Simulation summary

| crystal | symmetry | system | theory | remark | result | observed |
|---|---|---|---|---|---|---|
| SrCaPd2Zn | Imm2, No. 44 | - | LDA | - | density of states within about 0.2 eV of the Fermi level 0.417 states/eV per atom | - |
| TaCo2Al | P4/mmm | - | WC | - | density of states within about 0.2 eV of the Fermi level 0.703 states/eV per atom; mean Fermi velocity 3.827 10⁵ m/s | - |
| NbV2CN2 | Amm2, No. 38 | - | LDA | - | density of states within about 0.2 eV of the Fermi level 0.586 states/eV per atom | - |
| CuInSn | F-43m, No. 216 | - | LDA | - | density of states within about 0.2 eV of the Fermi level 0.349 states/eV per atom; mean Fermi velocity 11.80 10⁵ m/s; shear modulus (Hill average) 27.09 GPa; Young's modulus (Hill average) 73.29 GPa; elastic constant C11 126.5 GPa; elastic constant C12 61.11 GPa | - |
| Nb4GePN2 | P-6m2, No. 187 | - | PBEsol | - | density of states within about 0.2 eV of the Fermi level 0.477 states/eV per atom; shear modulus (Hill average) 100.7 GPa; Young's modulus (Hill average) 262.9 GPa; elastic constant C11 313.6 GPa; elastic constant C12 158.4 GPa; elastic constant C13 187.0 GPa | - |
| VFeBi | P6_3/mmc, No. 194 | - | r2SCAN | - | density of states within about 0.2 eV of the Fermi level 1.445 states/eV per atom | - |
| 1T-tantalum disulphide | P-3m1, No. 164 | - | LDA | - | density of states within about 0.2 eV of the Fermi level 0.453 states/eV per atom; mean Fermi velocity 5.756 10⁵ m/s | - |
| LaYPtCu | Amm2, No. 38 | - | HSE06 | - | density of states within about 0.2 eV of the Fermi level 0.611 states/eV per atom; mean Fermi velocity 4.601 10⁵ m/s | - |
| ScPt2Ga | P4/mmm, No. 123 | - | PBEsol | - | density of states within about 0.2 eV of the Fermi level 0.356 states/eV per atom; mean Fermi velocity 6.647 10⁵ m/s; shear modulus (Hill average) 50.89 GPa; Young's modulus (Hill average) 138.8 GPa; elastic constant C11 210.7 GPa; elastic constant C12 167.6 GPa | - |
| CSi3 | P-6m2 | +2.25% biaxial strain in the (0001) plane, other dimensions held | r2SCAN | - | density of states within about 0.2 eV of the Fermi level 0.110 states/eV per atom; energy relative to the unstrained cell 12.74 meV/atom; mean in-plane stress, positive in tension 5.962 GPa | - |
| Hf2ZrRh | P4/mmm, No. 123 | - | PBEsol | - | density of states within about 0.2 eV of the Fermi level 0.917 states/eV per atom; shear modulus (Hill average) 54.01 GPa; Young's modulus (Hill average) 143.1 GPa; elastic constant C11 200.8 GPa; elastic constant C12 123.1 GPa; elastic constant C13 102.3 GPa | - |
| HfScCu | P4/nmm, No. 129 | on the lattice of HfTiCu | LDA | - | density of states within about 0.2 eV of the Fermi level 1.208 states/eV per atom; spin polarisation near the Fermi level -3.94 %; largest spin moment on one atom 0.099 μB | - |
| Heusler TiCo2Al | Fm-3m, No. 225 | - | PBEsol | - | density of states within about 0.2 eV of the Fermi level 0.512 states/eV per atom; mean Fermi velocity 2.972 10⁵ m/s; spin polarisation near the Fermi level 52.44 %; largest spin moment on one atom 0.554 μB | ordered moment = 0.35 μB (for Co) |
| PtPdAl2 | Fm-3m, No. 225 | - | MS2 | - | density of states within about 0.2 eV of the Fermi level 0.320 states/eV per atom; mean Fermi velocity 10.02 10⁵ m/s | - |
| TiPt2Se4Te2 | P-3m1, No. 164 | -2% uniaxial strain along [11-20] | LDA | - | density of states within about 0.2 eV of the Fermi level 0.499 states/eV per atom; largest spin moment on one atom 0.000 μB | - |
| YSi2 (yttrium disilicide) | P6/mmm, No. 191 | -0.8% uniaxial strain along [0001] | PBEsol | - | density of states within about 0.2 eV of the Fermi level 0.579 states/eV per atom; mean Fermi velocity 6.929 10⁵ m/s; energy relative to the unstrained cell 0.406 meV/atom; uniaxial stress, positive in tension -1.014 GPa | - |
| TiVCN | P4mm, No. 99 | - | r2SCAN | - | density of states within about 0.2 eV of the Fermi level 0.546 states/eV per atom | - |
| YNi | Cmcm, No. 63 | - | r2SCAN+rVV10 | - | density of states within about 0.2 eV of the Fermi level 0.712 states/eV per atom; mean Fermi velocity 3.910 10⁵ m/s | - |
| Y3PdCu2 | P4/mmm, No. 123 | - | PBEsol | - | density of states within about 0.2 eV of the Fermi level 0.744 states/eV per atom; shear modulus (Hill average) 35.57 GPa; Young's modulus (Hill average) 93.55 GPa; elastic constant C11 126.7 GPa; elastic constant C12 66.71 GPa; elastic constant C13 61.22 GPa | - |
| SrLaAu2Sb2 | P-3m1, No. 164 | - | PBEsol | - | density of states within about 0.2 eV of the Fermi level 0.371 states/eV per atom; shear modulus (Hill average) 30.73 GPa; Young's modulus (Hill average) 79.35 GPa; elastic constant C11 136.4 GPa; elastic constant C12 62.34 GPa; elastic constant C13 38.48 GPa | - |
| PtPdGeSi | Pmn21 | on the lattice of PtNiGeSi | r2SCAN | - | density of states within about 0.2 eV of the Fermi level 0.209 states/eV per atom | - |
| rocksalt gallium monophosphide | - | - | HSE06 | - | density of states within about 0.2 eV of the Fermi level 0.433 states/eV per atom; mean Fermi velocity 9.571 10⁵ m/s | - |
| Pd3CuGa2 | P4/mmm, No. 123 | - | HSE06 | - | density of states within about 0.2 eV of the Fermi level 0.293 states/eV per atom | - |
| MgSc2Cu | P4/mmm, No. 123 | - | SCAN+rVV10 | - | density of states within about 0.2 eV of the Fermi level 0.620 states/eV per atom; mean Fermi velocity 3.801 10⁵ m/s | - |
| Ti3Ir2NiAl3 | P-62m | +4.5% biaxial strain in the (0001) plane, other dimensions held | BEEF-vdW | - | density of states within about 0.2 eV of the Fermi level 0.511 states/eV per atom; energy relative to the unstrained cell 67.29 meV/atom; mean in-plane stress, positive in tension 14.58 GPa | - |
| L12 Fe3Ga | - | +3% shear strain between [001] and [110] | LDA | - | density of states within about 0.2 eV of the Fermi level 0.475 states/eV per atom; mean Fermi velocity 2.906 10⁵ m/s; spin polarisation near the Fermi level -27.91 %; largest spin moment on one atom 2.355 μB; energy relative to the unstrained cell 4.562 meV/atom; shear stress 4.269 GPa | unstrained Fe3Ga (Fm-3m): ordered moment = 1.7 μB (for Fe) |
| SrAgO2 | P4/mmm, No. 123 | - | HSE06 | - | density of states within about 0.2 eV of the Fermi level 0.127 states/eV per atom; shear modulus (Hill average) 51.00 GPa; Young's modulus (Hill average) 131.2 GPa; elastic constant C11 269.2 GPa; elastic constant C12 113.5 GPa; elastic constant C13 24.41 GPa | - |
| CaHfNbIr2 | I-4m2, No. 119 | on the lattice of CaTiNbIr2 | r2SCAN | - | density of states within about 0.2 eV of the Fermi level 0.499 states/eV per atom; Drude plasma energy (mean over directions) 3.573 eV; Drude plasma energy (in the basal plane) 3.459 eV; Drude plasma energy (along c) 3.790 eV; resistivity times mean free path, ρλ (mean over directions) 18.18 10⁻¹⁶ Ω m²; resistivity times mean free path, ρλ (in the basal plane) 19.95 10⁻¹⁶ Ω m² | - |
| MgYAu2Cd2 | P-3m1, No. 164 | +0.5% biaxial strain in the (0001) plane | MS-PBEl | - | density of states within about 0.2 eV of the Fermi level 0.447 states/eV per atom; energy relative to the unstrained cell 0.950 meV/atom; mean in-plane stress, positive in tension 1.023 GPa | - |
| Cu2Rh3Al5 | P4/mmm, No. 123 | - | optB86b-vdW | - | density of states within about 0.2 eV of the Fermi level 0.277 states/eV per atom | - |
| MgPd2Cd3 | P6/mmm, No. 191 | on the lattice of MgPd2Zn3 | MGGAC | - | density of states within about 0.2 eV of the Fermi level 0.319 states/eV per atom | - |
| Mo3IrRhAl3 | P3m1, No. 156 | - | LDA | doubtful: the average over energy may be far from the value at the Fermi level itself, and can even change the other way | density of states within about 0.2 eV of the Fermi level 0.519 states/eV per atom | - |